ZnBeO2 [Pna2_1, no. 33]; HSE; calculated energy gap 4.79 eV
AlVO4-type AlPO4; HSE; calculated energy gap 7.70 eV; vs observed: AlPO4 (phase not stated): optical gap = 8.1 eV
RbBaI3 [R-3, no. 148]; HSE; calculated energy gap 5.09 eV
Ni6(P3O10)(P2O7)2 [P2_1/m, no. 11]; r²SCAN+U; calculated energy gap 0.00 eV
DyIr3B2 [P6/mmm, no. 191]; r²SCAN (remark: 4f levels left out); calculated energy gap 0.00 eV
MnNiRhIn [F-43m, no. 216]; r²SCAN; calculated energy gap 0.00 eV
KPN2 [I-42d]; HSE; calculated energy gap 5.27 eV
Ca3Si4P6 [P21/m]; DD-r²SCANH; calculated energy gap 1.06 eV
LuInF6 [Fm-3m, no. 225]; r²SCAN0; calculated energy gap 9.27 eV
ZnTe [P6_422, no. 181]; HSE; calculated energy gap 1.43 eV; vs observed: ZnTe (F-43m): band gap = 2.26 eV
Cu2MgSiS4 [Pmn2_1, no. 31]; an optimally tuned hybrid with spin-orbit coupling; calculated energy gap 3.45 eV; vs observed: optical gap = 3.2 eV (at an unstated temperature, by diffuse reflectance)
SrCa2Sb2 [P-3m1, no. 164]; HSE; calculated energy gap 1.77 eV